formula & space group & case & lab value & functional & remark & volume [Å³/atom] \\
\hline
ZrB12 & Fm-3m & -1% biaxial strain in the (001) plane & unstrained ZrB12 (Fm-3m): volume = 7.82 Å³/atom (293 K, diffraction) & DFT (PBEsol) & - & 7.6 \\
Mg4Au8Al3Si & Pm-3m, no. 221 & - & - & r2SCAN+rVV10 & - & 16.5 \\
Ir8Ni & I4/mmm, no. 139 & +1% biaxial strain in the (110) plane & - & GFN1-xTB (tight binding) & - & 15.3 \\
Au7AgPdSn3 & Imm2, no. 44 & - & - & PET-OMat-S (machine-learned potential) & - & 19.2 \\
ZnO & P3m1 & +2.4% uniaxial strain along [11-20] & unstrained ZnO (P63mc): volume = 11.90 Å³/atom (293 K, diffraction) & DFT (PBEsol) & - & 11.9 \\
GeTi4S7Se3 & P3m1 & - & - & rev-vdW-DF2 & - & 19.9 \\
CaZnSiGeN4 & I-4, no. 82 & -1% biaxial strain in the (001) plane & - & DFT (PBEsol) & - & 11.9 \\
face-centered cubic Rh & - & -1% uniaxial strain along [110] & unstrained Rh (Fm-3m): volume = 13.75 Å³/atom (diffraction) & DFT (r2SCAN) & - & 13.6 \\
ZnInF6 & R-3, no. 148 & -1.2% uniaxial strain along [0001] & - & PET-OMAD-S (machine-learned potential) & - & 13.7 \\
ordered MoS0.5Se1.5 & P3m1, no. 156 & - & - & rev-vdW-DF2 & - & 19.8 \\
AuInGeSe2S2 & C2 & -1.6% uniaxial strain along [100] & - & DFT (PBEsol) & - & 23.5 \\
Ca2Ir3As4 & P4mm, no. 99 & - & - & MACE-MPA-0 (machine-learned potential) & - & 19.4 \\
C4Br2F6Te & C2/c, no. 15 & - & - & rVV10 & - & 18.1 \\
MnRu2PdCo2 & P4mm & - & - & r2SCAN+rVV10 & not the ground state; doubtful: it relaxed to a cell whose proportions differ from the given one's by over 8% & 13.4 \\
μ-Ta7Co6 & - & +1% biaxial strain in the (0001) plane & - & DFT (r2SCAN) & - & 14.3 \\
CsTlRuF6 & F-43m, no. 216 & - & - & DFT (r2SCAN) & - & 18.9 \\
Cu5Hg2Al & I4/mmm, no. 139 & - & - & DFT-LDA & - & 13.5 \\
Ba5Mg & C2/m, no. 12 & - & - & hybrid DFT (HSE06) & - & 59.1 \\
Pb2FeNbO6 & Fm-3m, no. 225 & +0.8% uniaxial strain along [110] & - & hybrid DFT (HSE06) & not the ground state & 12.7 \\
CH3F & P21/c, no. 14 & - & - & rVV10 & - & 8.8 \\
Ba2FeF6 & I4/mmm, no. 139 & no spin & - & DFT (r2SCAN) & - & 14.5 \\
MgV2S4 & Pnnm & - & - & DFT (PBEsol) & - & 16.0 \\
Nb2SC MAX phase & - & - & - & DFT (PBEsol) & - & 13.4 \\
GaSb3S3Te3 & Pm, no. 6 & -1.5% uniaxial strain along [010] & - & rev-vdW-DF2 & - & 27.4 \\